* monoclinic Sn2GeSi3N8 in Pm, monoclinic: GGA-PBEsol volume 12.5 Å³/atom
* orthorhombic ordered Ge0.375Si0.625 in Amm2, orthorhombic, -0.8% [010] uniaxial strain: SevenNet-l3i5 (machine-learned potential) volume 21.5 Å³/atom
* orthorhombic ZrSnO4 in Cmmm, orthorhombic, -1% (010) biaxial strain: GGA-PBEsol volume 12.3 Å³/atom
* monoclinic Al3Se2S in Cm, monoclinic: PBE+D3(BJ) volume 23.5 Å³/atom
* orthorhombic Mo4IrPt3 in Pmm2, orthorhombic, -2.25% (001) biaxial strain: PET-MAD-S 1.6 (machine-learned potential) volume 14.6 Å³/atom
* cubic ordered Al0.25In0.75As in P-43m, cubic: PET-OMat-S (machine-learned potential) volume 28.0 Å³/atom
* Ta3Al2C3Si2 in R3m: SevenNet-0 (machine-learned potential) volume 13.1 Å³/atom
* trigonal Zn3SeTe2 in P3m1, trigonal: PET-OMAD-S (machine-learned potential) volume 26.1 Å³/atom
* trigonal Ag8Cu7Al in P3m1, trigonal, +1.5% [11-20] uniaxial strain: EAM (force field) volume 15.2 Å³/atom
* monoclinic InTl2GaSe4 in P2/m, monoclinic: GGA-PBEsol volume 24.9 Å³/atom
* orthorhombic CaF2 in Pnma, orthorhombic: r²SCAN volume 12.3 Å³/atom; vs experiment: CaF2 (Fm-3m): volume = 13.59 Å³/atom (298 K, diffraction)
* monoclinic PdNb2S3Se3 in Cm, monoclinic, -0.8% [010] uniaxial strain: PBE+D3(BJ) volume 19.7 Å³/atom
* tetragonal Fe2PCl in P4mm, tetragonal: rev-vdW-DF2 volume 16.7 Å³/atom
* tetragonal MnWAl2 in P4/mmm, tetragonal: GGA-PBEsol volume 14.0 Å³/atom
* hexagonal ordered W0.5Mo0.5Ru3 in P-6m2, hexagonal, -0.75% [1-100] uniaxial strain: PET-OMAD-S (machine-learned potential) volume 13.8 Å³/atom
* Li2SnN2 in P-3m1: TPSS volume 10.2 Å³/atom
* Fe3RhN in Pm-3m, -0.8% biaxial strain in the (111) plane: GGA-PBE (remark: doubtful) volume 11.4 Å³/atom
* Ni3Si in Pm-3m: GGA-PBEsol volume 10.4 Å³/atom
* orthorhombic ZrPtGe2 in Pmc21, orthorhombic: GGA-PBEsol volume 17.6 Å³/atom
* HfZr3Se8 in P-3m1, +1.6% biaxial strain in the (0001) plane: PBE+D3(BJ) volume 25.0 Å³/atom
* cubic Pb2HfTiO6 in Fm-3m, cubic, +1.5% (001) biaxial strain: r²SCAN volume 13.2 Å³/atom
* monoclinic In4Ga3As3Sb4 in Cm, monoclinic, at a pressure of 1.5 GPa: GGA-PBEsol volume 28.4 Å³/atom
* hexagonal ordered Si0.5Ge0.5 in P63mc, hexagonal, -4.5% (0001) biaxial strain: r²SCAN volume 19.9 Å³/atom
* GaSi2VO8 in I-4m2: SevenNet-l3i5 (machine-learned potential) volume 9.8 Å³/atom